Simulation summary

| compound | space group | system | theory | remark | result | observed |
|---|---|---|---|---|---|---|
| spinel zinc chromite | - | - | PBE | - | bulk modulus 178 GPa | bulk modulus 183.1 GPa (spinel) |
| NbCo3 | P63mc | - | vdW-DF-cx | - | unit cell dimension a 4.655 Å; cell parameter along the c axis 15.241 Å | - |
| paraelectric SbSI | Pnma | - | PBE0 | of the electrons alone, at long wavelengths | refractive index n 2.70; birefringence 0.987 | SbSI (phase not stated): refractive index 3.8 (greatest principal value) |
| tetragonal bismuth oxide iodide | P4/nmm, tetragonal | - | r²SCAN | - | E_form -1.0 eV per atom | - |
| β-manganese(II) sulfide | - | - | HSEsol | - | maximum phonon frequency at Γ with the non-analytical term correction 352 cm^-1; zone-center LO phonon frequency 352 cm^-1 | - |
| Mo2S3 (molybdenum sesquisulfide) | P2_1/m, monoclinic | - | revTPSS | - | volume per atom 16 Å^3/atom | volume 16.48 Å³/atom (diffraction) |
| gadolinium aluminate perovskite | Pnma, orthorhombic | - | r²SCAN | - | bulk modulus 203 GPa | bulk modulus 191 GPa (orthorhombic perovskite, single crystal, single-crystal XRD) |
| orthorhombic perovskite strontium hafnate | Pnma, orthorhombic | structure from r2SCAN relaxation | QSGW with the vertex | - | computed direct band gap 7.61 eV | SrHfO3 (Pnma): band gap 6.1 eV (film, spectroscopic ellipsometry) |